{"compound": "PbGeCO", "space_group": "P3m1", "method": "rev-vdW-DF2", "mean atomic volume [Å³ per atom]": 16.3}
{"compound": "monoclinic LuScTa₂O₈", "space_group": "Cm, no. 8", "system": "uniaxial strain ∥ [100]: -1%", "method": "r2SCAN meta-GGA", "mean atomic volume [Å³ per atom]": 14.3}
{"compound": "monoclinic Cr3Se4", "space_group": "C2/m", "system": "+1% uniaxial strain along [010]", "method": "DFT-LDA", "mean atomic volume [Å³ per atom]": 18.1}
{"compound": "In3O4I", "space_group": "P4/mmm", "method": "DFT (PBEsol)", "calculated density [g/cm³]": 6.723, "mean nearest-neighbor separation [angstrom]": 2.311, "lattice constant a [angstrom]": 3.872, "unit-cell edge length c [angstrom]": 8.821, "average nearest-neighbor distance at the 22-coordinate I site [angstrom]": 3.732}
{"compound": "body-centered cubic Ti", "system": "pressurized to 6 GPa", "method": "DFT-LDA", "calculated bandgap energy [eV]": 0.00, "experiment": "Ti (β (bcc), Im-3m) at ambient pressure: band gap = 0 eV (metallic, no gap)"}
{"compound": "PbZnBiI", "space_group": "P-6m2", "method": "rev-vdW-DF2", "mean atomic volume [Å³ per atom]": 34.9}
{"compound": "In₂Ga₂Se₃Te", "system": "two-dimensional (2D) nanosheet", "method": "r2SCAN meta-GGA", "calculated bandgap energy [eV]": 1.55}
{"compound": "hexagonal ZrN", "space_group": "P6₃/mmc, no. 194", "method": "revPBE", "calculated bandgap energy [eV]": 0.00, "experiment": "ZrN (phase not stated): band gap = 0 eV (metallic, no gap)"}
{"compound": "AuFeV2O8", "space_group": "P21/m", "method": "PBE+U", "largest atomic spin magnetic moment [μB]": 4.260}
{"compound": "orthorhombic Cs₂Ba₂Cl₃Br₃", "space_group": "Pmm2, no. 25", "system": "fixed Cs₂Pb₂Cl₃Br₃ cell", "method": "MS2", "CBM effective mass [m₀]": 0.45}
{"compound": "monoclinic Ba₂LaTaO₆", "space_group": "C2/m, no. 12", "system": "(001) biaxial strain, ε = -1%", "method": "PBEsol0", "calculated bandgap energy [eV]": 5.72}
{"compound": "AgCd", "space_group": "P4/mmm", "method": "DFT (PBE)", "mean atomic volume [Å³ per atom]": 19.4, "experiment": "AgCd (Pm-3m): volume = 18.46 Å³/atom (diffraction)"}